ordered Mg₀.₅Zn₀.₅O (112̄0) surface in P3m1, 8.2 Å slab / LDA / electron affinity 4.00 eV
wurtzite cadmium sulphide (101̄0) surface in P6₃mc, 10.9 Å slab / PBE+D3 / electron affinity 4.53 eV [observed: CdS (P63mc): electron affinity = 4.5 eV]
V₄GaS₈ (001) surface in F4̄3m, 4.8 Å slab / r²SCAN (remark: doubtful) / electron affinity 5.07 eV
zinc silicon nitride (ZnSiN₂) in R3̄m, (112̄0) surface, 5.7 Å slab / GGA-PBE / electron affinity 4.28 eV
gallium phosphide (GaP), (110) surface, 15.4 Å slab / GGA-PBEsol / electron affinity 4.30 eV [observed: electron affinity = 3.45 eV (single crystal, (110) face, cleaved surface, approximate preliminary value, photoemission)]
W₂MoS₆ in Cm, two-dimensional structure, 2-layer slab / HSE06@PBE (remark: doubtful) / electron affinity 3.58 eV
Cs₂AgCuO₂ (010) surface in C2/m, 8.9 Å slab / revPBE / electron affinity 1.00 eV
HgZnF4, (100) film, about 10 Å thick ({110} on the underlying tetragonal axes), with H for the outermost F / LDA / electron affinity 5.67 eV
Zn₂PI (112̄0) surface in R3m, 6.0 Å slab / GGA-PBE / electron affinity 3.53 eV
ZrSn2Se6 in C2/m, sheet, 2 layers / PBE+D3(BJ) / electron affinity 5.58 eV
anti-CdCl2-type caesium oxide (112̄0) surface, 10.3 Å slab / r2SCAN+D4 / electron affinity 1.07 eV [observed: Cs2O (R-3m): electron affinity = 0.6 eV (approximate)]
SnGe in P3m1, (11-20) surface, 6.5 Å film, hydrogen-capped / PBEsol+D3(BJ) / electron affinity 3.75 eV
YScInN₃ (010) surface in Imm2, 4.7 Å slab / GGA-PBE / electron affinity 2.49 eV
GeTiO₃ in R3̄, two-dimensional structure, 2-layer slab / HSE (remark: doubtful: the cells may differ in a second way, such as a distortion that only some of them made, so their differences needn't come from the stated change) / electron affinity 3.70 eV
indium(I) chloride (InCl) in Cmcm, (001) surface, 20.3 Å slab / GGA-PBE / electron affinity 3.36 eV
ordered Mg₀.₅Zn₀.₅S₀.₂₅Te₀.₇₅ (010) surface in Cm, 6.4 Å slab / GGA-PBE / electron affinity 3.46 eV
monoclinic HfO2 in P21/c, (001) surface, 7.8 Å film / GGA-PBE (remark: doubtful: the cells may differ in a second way, such as a distortion that only some of them made, so their differences needn't come from the stated change) / electron affinity 2.86 eV [observed: HfO2 (phase not stated): electron affinity = 2.7 eV]
rutile titanium dioxide (110) surface in P4₂/mnm, 12.9 Å slab / RPBE / electron affinity 5.03 eV [observed: TiO2 (rutile, P42/mnm): electron affinity = 4 eV (single crystal, derived from Au barrier height, assuming effective mass 9 m0, Au Schottky barrier)]
lead sulfite (PbSO₃) in P2₁/m, (010) surface, 8.0 Å slab / HSE06@PBE / electron affinity 3.09 eV
ordered Sn₀.₅Si₀.₅O₂ (100) surface in P4̄2₁m, 4.5 Å slab / LDA / electron affinity 5.75 eV
zincblende Si₀.₅Ge₀.₅ (110) surface, 9.8 Å thick hydrogen-passivated film / vdW-DF-cx / electron affinity 3.38 eV
wurtzite germanium carbide (101̄0) surface in P6₃mc, 14.0 Å thick hydrogen-passivated film / GGA-PBEsol / electron affinity 1.90 eV
InTe in R3m, sheet, 2 layers / HSE06@PBE / electron affinity 3.77 eV
lead(II) bromide (PbBr₂) in P6₃mc, two-dimensional structure, 3-layer slab / r2SCAN+rVV10 (remark: doubtful) / electron affinity 4.14 eV
Cd₂ZnTe₃ (010) surface in Imm2, 20.2 Å slab / HSE06@PBE / electron affinity 3.65 eV
GaAlP2 in P3m1, (11-20) surface, 3.9 Å film / GGA-PBE / electron affinity 3.77 eV
alpha-germanium selenide in Pnma, two-dimensional structure, thickness 1 layer / LDA / electron affinity 3.71 eV [observed: GeSe (Pnma): electron affinity = 4.27 eV (ionisation energy less the band gap)]
silicon nitride (Si₃N₄), (0001) slab, thickness ≈ 7 Å, Sb substituted for the outermost N / rev-vdW-DF2 / electron affinity 3.86 eV
indium(III) oxide (In₂O₃) in P3₁21, (0001) surface, 9.8 Å slab / GGA-PBE / electron affinity 6.29 eV [observed: In2O3 (Ia-3): electron affinity = 4.5 eV]
BiSbTe₃ in R3m, two-dimensional structure, 2-layer slab / r2SCAN+rVV10 (remark: doubtful) / electron affinity 4.37 eV
monoclinic lanthanum tantalate (001) surface, 11.5 Å slab / revPBE / electron affinity 1.57 eV
rocksalt sodium hydride (110) surface, 3.4 Å slab / revPBE / electron affinity 1.24 eV